DFT results

| compound | symmetry | case | theory | result | experiment |
|---|---|---|---|---|---|
| AlGa26NbTi8SrO5 | I4mm, #107 | (0 0 1) facet | r2SCAN | surface energy σ 0.38 J m⁻² | - |
| NiInO3 | R3 | - | r2SCAN | calculated minimum direct band gap 0.64 eV | - |
| Hf5Si4 | Pnma, #62 | - | r2SCAN | calculated band-gap energy 0.00 eV | - |
| NiCa2Si3 | Pmmn, #59 | - | PBEsol | modulus of rigidity (G) 49 GPa; Young's modulus 121 GPa | - |
| BaCa3(O2)4 | P2/c | - | the study of doping limits (r2SCAN, against HSE06's band edges) | E_pin(p-type) − E_VBM -0.48 eV; E_CBM − E_pin for n-type doping 2.36 eV | - |
| InCo2Dy | Pmma, #51 | - | r2SCAN | mean atomic volume 18.0 Å3/atom | - |
| Cr2C3N6 | R-3c, #167 | - | r2SCAN | largest local moment 2.48 μ_B; volume magnetization μ0M 0.57 T; E(lowest non-FM order) − E(FM) 22 meV per magnetic atom | - |
| HP-Bi2O3 | P31c | - | r2SCAN | incompressibility 42 GPa | bulk modulus 32.8 GPa (equation of state from high-pressure diffraction) |